Simulation summary

Within r²SCAN, LaFeSi3 (space group I4mm) (-1.5% uniaxial strain along [110]) is found to have an average volume per atom of 16.8 A^3/atom.
Within PET-OMat-S+D3(BJ) (machine-learned potential), Ba₂UAg₂S₅ (space group No. 12) is found to have an average volume per atom of 24.8 A^3/atom.
Within HSEsol, In₃Au₂Co₂Sb₃ (space group No. 156) is found to have an average volume per atom of 20.1 A^3/atom.
Within EAM (force field), Ni₅Cu₂Au₂ (space group No. 71) (-1% (001) biaxial strain) is found to have an average volume per atom of 12.3 A^3/atom.
Within HSE06, Pd5Cu4 (space group I4/mmm) (+2% biaxial strain in the (100) plane) is found to have an average volume per atom of 14.1 A^3/atom.
Within PBEsol, Co₇Al (space group No. 225) (+0.8% (001) biaxial strain) is found to have an average volume per atom of 10.8 A^3/atom.
In4CuO7 (space group C2/m) (at 8 GPa) was studied in PET-OMat-S (machine-learned potential), where its average volume per atom equals 11.8 A^3/atom.
Within SCAN, rock-salt CsF (space group Fm-3m) is found to have an average volume per atom of 27.1 A^3/atom. When it is measured, the volume is 27.11 Å³/atom (diffraction).
manganese disilicide (space group No. 123) was studied in LDA, where its average volume per atom equals 12.8 A^3/atom.
Within MACE-MPA-0 (machine-learned potential), PbZn₄Te₅ (space group No. 139) is found to have an average volume per atom of 27.0 A^3/atom.
Zn₂PbTe₄ (space group No. 121) was studied in PET-OMAD-S (machine-learned potential), where its average volume per atom equals 30.8 A^3/atom.
hafnium indium carbide MAX phase (space group No. 194) was studied in OFR2, where its average volume per atom equals 17.3 A^3/atom.
Ca₂TaO₄ (space group No. 139) was studied in HSE06, where its average volume per atom equals 13.5 A^3/atom.
Zr₅Cu₃ (space group No. 123) was studied in EAM (force field), where its average volume per atom equals 19.0 A^3/atom.
Within PBEsol, CdSnAsP (space group No. 1) is found to have an average volume per atom of 26.5 A^3/atom.
Pt₂Cu₃Ga₂ (space group No. 160) (-1.5% uniaxial strain parallel to [0001]) was studied in r²SCAN, where its average volume per atom equals 13.8 A^3/atom.
CsGeO₆Cl (space group No. 149) (-0.8% uniaxial strain parallel to [112̄0]) was studied in MACE-MPA-0 (machine-learned potential), where its average volume per atom equals 16.2 A^3/atom.
Within PBEsol, Sc₂Pd₆B (space group No. 225) is found to have an average volume per atom of 14.7 A^3/atom.
Within PBEsol+D3(BJ), SnZnS2 (space group P3m1) is found to have an average volume per atom of 21.6 A^3/atom.
Sn₆Ge₅Si (space group No. 156) was studied in SevenNet-l3i5 (machine-learned potential), where its average volume per atom equals 29.4 A^3/atom.
C₂H₆Br₅SeTa (space group No. 36) was studied in r2SCAN+D3(BJ), where its average volume per atom equals 19.8 A^3/atom.
Within PBEsol, Sc₃InAl₂N₆ (space group No. 38) (-2.4% uniaxial strain parallel to [010]) is found to have an average volume per atom of 10.4 A^3/atom.
Al₅InNP₃As₂ (space group No. 6) was studied in PBEsol, where its average volume per atom equals 20.0 A^3/atom.
Zn7Sn (space group Fm-3m) was studied in r²SCAN, where its average volume per atom equals 16.1 A^3/atom.